Calculated properties

compound, space group, system, method, remark, result, experiment
Ag2CoSe2, "Ibam, No. 72", -, r²SCAN, -, signed distance to the hull of all other phases (positive above) 63 meV atom⁻¹; DOS at E_F 0.02 per eV per atom, -
Ba2Al6Se11, "P1, No. 1", -, HSEsol, -, calculated energy band gap 3.1 eV, -
BaBe2(BO3)2, "P-1, No. 2", -, r²SCAN, -, net magnetic moment μ 0.0 μ_B/atom, -
copper manganite, "C2/c, No. 15", -, r²SCAN, -, largest atom-resolved magnetic moment 3.29 μB; saturation magnetisation μ_0M_s 0.00 T; ferromagnetic stabilization energy relative to the lowest competing magnetic order -9 meV per magnetic atom, -
RaAs2O6, "Fd-3m, No. 227", -, r²SCAN, -, mean atomic volume 12 Å3/atom, -
FeSnSe2, "P-3m1, No. 164", -, PBE, -, net magnetic moment μ 0.0 μ_B/atom, -
Ba3Sn2O5(OH)4, "C2/m, No. 12", -, r²SCAN+rVV10, -, net magnetic moment μ 0.0 μ_B/atom, -
Zr5Bi3Se, "P63/mcm, No. 193", spin-unpolarized, r²SCAN, -, crystallographic density D_x 9.44 g/cm³; crystal binding energy relative to isolated atoms 4.87 eV/atom; DOS at E_F 0.564 per eV per atom, -
Gd2CH2, "P-3m1, No. 164", -, r²SCAN, -, crystallographic density D_x 7.49 g/cm³; crystal binding energy relative to isolated atoms 4.64 eV/atom; DOS at E_F 0.05 per eV per atom, -
NiVF4, "Cmmm, No. 65", -, r²SCAN, -, largest atom-resolved magnetic moment 2.18 μB; saturation magnetisation μ_0M_s 0.17 T; ferromagnetic stabilization energy relative to the lowest competing magnetic order -72 meV per magnetic atom, -
LiBaPb2MgF9, "Cm, No. 8", -, "an optimally tuned hybrid (PBE-based, with a spin-orbit correction)", -, "offset of the lowest direct gap above the band gap, calculated with the optimally tuned hybrid 0.09 eV", -
TlLaMg2O5, "Cmcm, No. 63", -, r²SCAN, -, E_form -2.5 eV/atom, -
Co3F8, "C2/m, No. 12", -, r²SCAN+U, -, mean atomic volume 12 Å3/atom, -
Sr(OH)2·2H2O, "Cm, No. 8", -, r²SCAN+rVV10, -, net magnetic moment μ 0.0 μ_B/atom, -
Ag3BiS3, R3m, -, r²SCAN+D4, -, crystallographic density D_x 6.96 g/cm³; signed distance to the hull of all other phases (positive above) 44 meV atom⁻¹, -
KCrZr2O6, "P2/m, No. 10", -, r²SCAN+U, -, mean atomic volume 16 Å3/atom, -
chalcopyrite CGSe, -, -, r²SCAN, -, calculated energy band gap 0.6 eV, "band gap 1.68 eV (chalcopyrite, 300 K)"
Bi2MoO6, "I-42m, No. 121", -, HSE06, -, calculated energy band gap 3.9 eV, "Bi2MoO6 (γ, Pca21): optical gap 2.7 eV"
LiSc2SbO6, P-1, -, "a learned potential, which relaxed it where DFT didn't", -, average atomic volume at the MLIP-relaxed geometry 11.04 Å3/atom; energy of formation from structural optimisation using only a machine-learning force field -2.908 eV/atom; ML-potential energy above competing phases at the potential's own optimised structure 59 meV atom⁻¹, -
α-NaVO2, -, -, r²SCAN, -, mean atomic volume 10 Å3/atom, -
Cs3NiO2(O2)2, "P-1, No. 2", element: O, r²SCAN+U, -, principal component of the electric field gradient at the oxygen nucleus -24.96 10²¹ V/m²; field-gradient asymmetry (V_xx − V_yy)/V_zz at the O nucleus 0.83; ¹⁷O quadrupolar coupling constant 15.45 MHz; highest ¹⁷O NQR frequency 4.21 MHz, -
CsCoFeO4, "P312, No. 149", -, r²SCAN, -, E_form -1.5 eV/atom, -
Li4CoFe3O8, "P1, No. 1", -, r²SCAN+U, -, largest atom-resolved magnetic moment 3.71 μB; saturation magnetisation μ_0M_s 0.07 T; ferromagnetic stabilization energy relative to the lowest competing magnetic order -237 meV per magnetic atom, -
nitrate of soda, "C2221, No. 20", -, r²SCAN, -, mean atomic volume 13 Å3/atom, NaNO3 (R-3c): volume 12.69 Å³/atom (diffraction)
Rb2LiCuCl6, "P-3m1, No. 164", -, r²SCAN+rVV10, -, net magnetic moment μ 0.0 μ_B/atom, -
P2NBr7, "Amm2, No. 38", -, r²SCAN+D4, -, net magnetic moment μ 0.0 μ_B/atom, -
Np2MoO7, "Cmcm, No. 63", -, r²SCAN, -, crystallographic density D_x 7.30 g/cm³; signed distance to the hull of all other phases (positive above) 67 meV atom⁻¹; crystal binding energy relative to isolated atoms 6.40 eV/atom, -
Ba2FeCrO8, I-4, -, r²SCAN+U, the magnetic order is undecided, net magnetic moment μ 0.2 μ_B/atom, -
cobaltous oxide, "P63/mmc, No. 194", -, HSE06+D3, -, net magnetic moment μ 0.0 μ_B/atom, -
PrMn2SiC, Cmcm, -, PBE, -, crystallographic density D_x 6.56 g/cm³; signed distance to the hull of all other phases (positive above) -33 meV atom⁻¹; DOS at E_F 0.57 per eV per atom, -
diboron trioxide-I, -, -, r²SCAN+rVV10, -, crystallographic density D_x 2.61 g/cm³; signed distance to the hull of all other phases (positive above) -1860 meV atom⁻¹; crystal binding energy relative to isolated atoms 6.81 eV/atom, "density 2.56 g/cm³ (B2O3-I (hexagonal)), cohesive energy 6.4718 eV per atom (hexagonal, 0 K)"
Tl3CdSbO5, "C2/m, No. 12", -, HSE06, -, calculated min. direct gap 2.35 eV, -